{"compound": "Mg4Pt2Ag", "space_group": "#166", "method": "PET-OMat-S (machine-learned potential)", "volume [Å³ per atom]": 18.5}
{"compound": "KGaC2O6", "space_group": "#148", "method": "HSE06", "onset of the high-absorption region (α ≥ 10/μm) [eV]": 6.872, "optical reflectivity at a wavelength of 589 nm [%]": 5.519, "refractive index n (λ = 589 nm)": 1.614, "optical extinction coefficient at a wavelength of 589 nm": 0.000, "refractive index n (λ = 193 nm)": 1.892, "optical extinction coefficient at a wavelength of 193 nm": 0.002}
{"compound": "Sn5Si4C3", "space_group": "#6", "system": "fixed Ge5Si4C3 cell", "method": "r2SCAN", "N(E) within ~0.4 eV of E_F [states/eV per atom]": 0.123}
{"compound": "CO2", "space_group": "#136", "system": "P = 6 GPa", "expt.": "CO2 (alpha-CO2 (cubic), Pa-3): highest zone-centre phonon = 2344 cm⁻¹ (film, 65 K, infrared transmission spectroscopy)", "method": "LDA", "remark": "without LO-TO splitting", "highest Γ-point phonon frequency [cm-1]": 2376}
{"compound": "TaTi2Se6", "space_group": "#12", "system": "ε_biax = -1.2% in the (001) plane", "method": "rVV10", "volume [Å³ per atom]": 23.0}
{"compound": "AgCuInGaSe4", "space_group": "#82", "system": "+3% biaxial strain in (100), no Poisson relaxation", "method": "HSE06", "calculated E_g [eV]": 0.94}
{"compound": "MgCu2SiSSe3", "space_group": "#1", "system": "P1 ordering, 67% unlike pairs", "method": "PBEsol+U", "remark": "doubtful: it includes the strain energy of another functional's geometry", "total energy with respect to the Cm configuration with 67% unlike-atom pairs [meV/atom]": 11.56}
{"compound": "Pt2In", "space_group": "P63/mmc", "system": "on the lattice of Ni2In", "method": "optB88-vdW", "N(E) within ~0.2 eV of E_F [states/eV per atom]": 0.255}
{"compound": "CoNiAu2Sn8", "space_group": "Fmmm", "method": "PBEsol", "N(E) within ~0.4 eV of E_F [states/eV per atom]": 0.487}
{"compound": "MgHgS2", "space_group": "Cm", "method": "PET-OMat-S (machine-learned potential)", "bulk modulus K [GPa]": 52}
{"compound": "W5Ta4Co", "space_group": "P4/mmm", "method": "PET-OMat-S (machine-learned potential)", "formation energy from the elements [eV atom⁻¹]": 0.01}
{"compound": "CS2", "space_group": "Cmce", "expt.": "highest zone-centre phonon = 1530 cm⁻¹ (ATR infrared)", "method": "HSE06+D3", "remark": "without LO-TO splitting", "highest Γ-point phonon frequency [cm-1]": 1596}
{"compound": "AuGaS2", "space_group": "#122", "method": "r2SCAN", "remark": "doubtful: two programs disagree under PBEsol", "volume [Å³ per atom]": 21.1}
{"compound": "Na5CuN2", "space_group": "#139", "method": "r2SCAN", "volume [Å³ per atom]": 23.0}
{"compound": "CSe2", "space_group": "P42/mnm", "method": "optB88-vdW", "bulk modulus K [GPa]": 7}
{"compound": "Ba2LaRuO6", "space_group": "#148", "method": "HSE06", "net spin moment [μ_B/atom]": 0.30}
{"compound": "TaSn2Pt2Se10", "space_group": "#164", "system": "-0.8% [1-100] uniaxial strain", "method": "r2SCAN+D3(BJ)", "lattice parameter a [Å]": 3.698, "c [Å]": 29.50, "density [g/cm3]": 7.560, "average nearest-neighbour interatomic distance [Å]": 2.598, "shortest Sn–neighbor distance in the first coordination shell [Å]": 2.675, "longest Sn–X distance (X = first-shell neighbor) [Å]": 2.684}
{"compound": "Ga2ScAl3N4P2", "space_group": "Cm", "system": "+2% biaxial strain in the (001) plane, other dimensions held", "method": "PBEsol", "strain energy per atom [meV/atom]": 9.076, "average in-plane stress (tensile positive) [GPa]": 4.995}
{"compound": "CrCoPt2", "space_group": "P4/mmm", "system": "+1.5% biaxial strain in the (001) plane", "method": "PBEsol", "remark": "doubtful", "net spin moment [μ_B/atom]": 0.28}
{"compound": "CdAuSb", "space_group": "P63mc", "system": "on the lattice of MgAuSb", "method": "HSE06", "calculated E_g [eV]": 0.00}
{"compound": "Mg4ZnHgAs4", "space_group": "#156", "method": "r2SCAN", "volume [Å³ per atom]": 20.8}
{"compound": "Mn2Pd4InPb", "space_group": "#166", "method": "MACE-MPA-0 (machine-learned potential)", "lowest optical phonon frequency at Γ (imaginary shown as negative) [cm-1]": 48.12}
{"compound": "K2MnCl4Br2", "space_group": "I4/mmm", "method": "r2SCAN", "conduction-band effective mass [m_e]": 0.65}
{"compound": "Pb5CdSe3Te3", "space_group": "#156", "method": "PBEsol", "volume [Å³ per atom]": 29.5}
{"compound": "BaSrHgGe", "space_group": "P-43m", "method": "AM05", "remark": "doubtful: it includes the strain energy of another functional's geometry", "formation energy from the elements [eV atom⁻¹]": -0.55}
{"compound": "Au5In2Sn2", "space_group": "#164", "system": "P = 1 GPa", "method": "LDA", "remark": "doubtful: it relaxed to a cell whose proportions differ from the given one's by over 8%", "N(E) within ~0.2 eV of E_F [states/eV per atom]": 0.304}
{"compound": "MnNi6Cd", "space_group": "#187", "method": "r2SCAN-L", "net spin moment [μ_B/atom]": 0.84}
{"compound": "TaMo5W3", "space_group": "#44", "method": "PET-OMat-S (machine-learned potential)", "volume [Å³ per atom]": 16.2}
{"compound": "HfZnBi", "space_group": "#139", "method": "r2SCAN", "volume [Å³ per atom]": 22.3}
{"compound": "SrRhO3", "space_group": "#194", "method": "WC", "N(E) within ~0.2 eV of E_F [states/eV per atom]": 0.469}
{"compound": "Ni3O2", "space_group": "#63", "method": "PBEsol", "remark": "doubtful", "volume [Å³ per atom]": 9.9}
{"compound": "In4Al2N3Sb3", "space_group": "#156", "system": "P = 0.5 GPa", "method": "r2SCAN+rVV10", "volume change [%]": -1.046}